Calculated properties

| Formula | Space group | System | Functional | Remark | Result | measured |
|---|---|---|---|---|---|---|
| monoclinic ordered Hf0.5Ti0.5O2 | C2/m, monoclinic | applied [010]–[001] shear of +6.75% | DFT-PBE | - | energy relative to the unstrained cell 8.497 meV/atom; shear stress 3.117 GPa | - |
| C40 TaSi2 | P6222 | - | PET-OMAD-S (machine-learned potential) | - | shear modulus (Hill average) 127.2 GPa; Young's modulus (Hill average) 308.6 GPa; energy relative to the P6422 structure -0.44 meV/atom; Poisson's ratio (Hill average) 0.213; longitudinal speed of sound in a polycrystal 6.167 km/s; transverse speed of sound in a polycrystal 3.724 km/s | shear modulus = 151 GPa (295 K, resonant ultrasound spectroscopy), Young's modulus = 337 GPa (293 K), Poisson's ratio = 0.19 (295 K, resonant ultrasound) |
| tetragonal CoMnLi2As2 | P-4m2, tetragonal | biaxially strained by +2.4% in the (001) plane, cell otherwise fixed | DFT-PBEsol | doubtful | net magnetic moment 0.24 μB per atom | - |
| TiHfSi | P63/mmc | -1.2% biaxial strain in the (0001) plane | PET-OMAD-S (machine-learned potential) | - | lowest optical phonon at the zone centre (negative if imaginary) 89.30 cm⁻¹ | - |
| rhombohedral Pb4C3Ge | R3m, rhombohedral | - | DFT-r2SCAN | - | density of states within about 0.2 eV of the Fermi level 0.180 states/eV per atom | - |
| monoclinic PtMnGeSi | P21, monoclinic | - | DFT-r2SCAN | - | density of states within about 0.2 eV of the Fermi level 0.420 states/eV per atom; spin polarisation near the Fermi level -23.92 %; largest spin moment on one atom 2.605 μB | - |
| monoclinic CdPbS2O6 | Pm, monoclinic | uniaxial strain ∥ [001]: +3% | DFT (LDA) | - | energy relative to the unstrained cell 1.827 meV/atom; uniaxial stress, positive in tension 1.488 GPa | - |
| monoclinic HgNBr | P21/c, monoclinic | under an applied pressure of 4 GPa | GLLB-SC | - | mean electron effective mass 0.29 electron masses | - |
| CrSi2 | P6422 | +2.4% uniaxial strain along [0001], other dimensions held | DFT-r2SCAN | - | lowest optical phonon at the zone centre (negative if imaginary) 208.0 cm⁻¹ | - |
| hexagonal AgYGe | P-62m, hexagonal | - | AM05 | - | density of states within about 0.2 eV of the Fermi level 0.149 states/eV per atom | - |
| tetragonal BaO2 | I4/mmm | - | PBE+D3(BJ) | without LO-TO splitting | highest zone-center phonon frequency 882 cm⁻¹ | highest zone-centre phonon = 843 cm⁻¹ (powder, Raman) |
| monoclinic ordered Mg0.25Zn0.75O | Cm, monoclinic | - | DFT-r2SCAN | - | hole mass (harmonic mean over directions) 0.810 m_e | - |